Ti3NiSi4 (Pm, No. 6), at 2.5 GPa / PBEsol / largest Si–ligand distance in the first coordination shell: 2.952 Å / relative volume variation: -1.848 %
scandium aluminate (R32, No. 155) / MACE-MPA-0 (machine-learned potential) / Voigt–Reuss–Hill shear modulus: 97.54 GPa / Young's modulus (Voigt–Reuss–Hill average): 249.9 GPa / C11: 350.8 GPa / C12: 144.8 GPa / C13: 108.7 GPa / C33: 297.9 GPa [measured: ScAlO3 (perovskite, Pnma): shear modulus = 140 GPa (isotropic aggregate value)]
PbSrZr2O6 (P4/mmm), on the lattice of BaSrZr2O6 / HSE06@PBE / calculated smallest direct gap: 4.451 eV
CdSiN2 (R3m, No. 160) / PBE+D3(BJ) / ρ_calc: 5.733 g/cm3 / average nearest-neighbor distance ⟨d_NN⟩: 1.834 Å / lattice parameter a: 3.133 Å / unit cell dimension c: 17.22 Å / average distance from the Cd site to its 4 nearest neighbors: 2.193 Å
Ga4O3 (P21/m) / SevenNet-l3i5 (machine-learned potential) (remark: doubtful: it includes the strain energy of another functional's geometry) / ΔH_f: -1.03 eV per atom
rock-salt LaSb (Fm-3m) / PBEsol / V/N: 33.6 Å^3/atom [measured: volume = 34.35 Å³/atom (diffraction)]
HfNbNi2 (P4/mmm), at 6 GPa / PET-OMat-S (machine-learned potential) / wavenumber of the lowest-lying optical phonon at the Brillouin zone centre (negative if imaginary): 99.71 cm⁻¹
Na2Zn2O3 (P43212, No. 96), +2% biaxial strain in the (100) plane, other dimensions held / HSE06@PBE / calculated smallest direct gap: 2.877 eV
Y2CoGa8 (P4/mmm), +1.6% biaxial strain in the (110) plane / LDA / V/N: 17.2 Å^3/atom
HfWO5 (Pmm2, No. 25), +2% biaxial strain in the (001) plane / r2SCAN (remark: doubtful) / ΔE vs. the undeformed cell: 15.38 meV per atom
ferroelectric sodium nitrite, +0.8% uniaxial strain along [001] / MACE-MPA-0+D3(BJ) (machine-learned potential) / wavenumber of the lowest-lying optical phonon at the Brillouin zone centre (negative if imaginary): 136.2 cm⁻¹
Al2AsSbO8 (P222) / PBE+D3(BJ) / ΔH_f: -1.64 eV per atom
Fe5Pt2Ni3 (P4/mmm, No. 123) / PET-OMat-S (machine-learned potential) / wavenumber of the lowest-lying optical phonon at the Brillouin zone centre (negative if imaginary): 57.52 cm⁻¹
TlGaSeTe, 2D sheet / rSCAN (remark: doubtful) / electron affinity χ: 3.75 eV
In4SbAs2P (P-42m, No. 111) / PBE+D3 / ΔH_f: -0.20 eV per atom
Ba2CuS3 (P-6, No. 174), at 3 GPa / PBE / relative volume variation: -8.445 %
RuCo3GeSi3 (R3, No. 146), -0.75% biaxial strain in the (0001) plane / PBEsol / mean density of states in a window of roughly ±0.2 eV centred on E_F: 0.583 states/eV per atom / electron spin polarization in an energy window around E_F: -39.79 % / largest on-site spin moment: 0.273 μ_B / ΔE vs. the undeformed cell: 1.496 meV per atom / mean biaxial stress (tension positive): -2.886 GPa
Fe2Pt3Pd3 (P4mm) / PET-OMat-S (machine-learned potential) / V/N: 14.8 Å^3/atom
Sn (Pm-3m), at 1 GPa / PBEsol / calculated energy gap: 0.00 eV [measured: Sn (Fd-3m) at ambient pressure: band gap = 0 eV (at an unstated temperature)]
Ge2SbGaTe5 (P3m1, No. 156), -1.2% biaxial strain in the (0001) plane / rev-vdW-DF2 / calculated energy gap: 0.00 eV
ZrTi6N7 (C2/m, No. 12), -1.6% biaxial strain in the (001) plane / optB88-vdW / mean density of states in a window of roughly ±0.4 eV centred on E_F: 0.406 states/eV per atom
TaNb2P3 (C2, No. 5) / PBEsol / ρ_calc: 8.194 g/cm3 / average nearest-neighbor distance ⟨d_NN⟩: 2.515 Å / lattice parameter a: 4.692 Å / b: 11.28 Å / unit cell dimension c: 7.412 Å / β (conventional cell): 108.3 degrees
Mg3Ag2Te4 (P-43m, No. 215) / PET-OMat-S (machine-learned potential) / ΔH_f: -0.59 eV per atom
Li2ZrTeO6 (R3, No. 146), +1.6% biaxial strain in the (0001) plane / r²SCAN+D3(BJ)-ATM+SOC / V/N: 10.8 Å^3/atom [measured: unstrained Li2ZrTeO6 (R3): volume = 10.70 Å³/atom (diffraction)]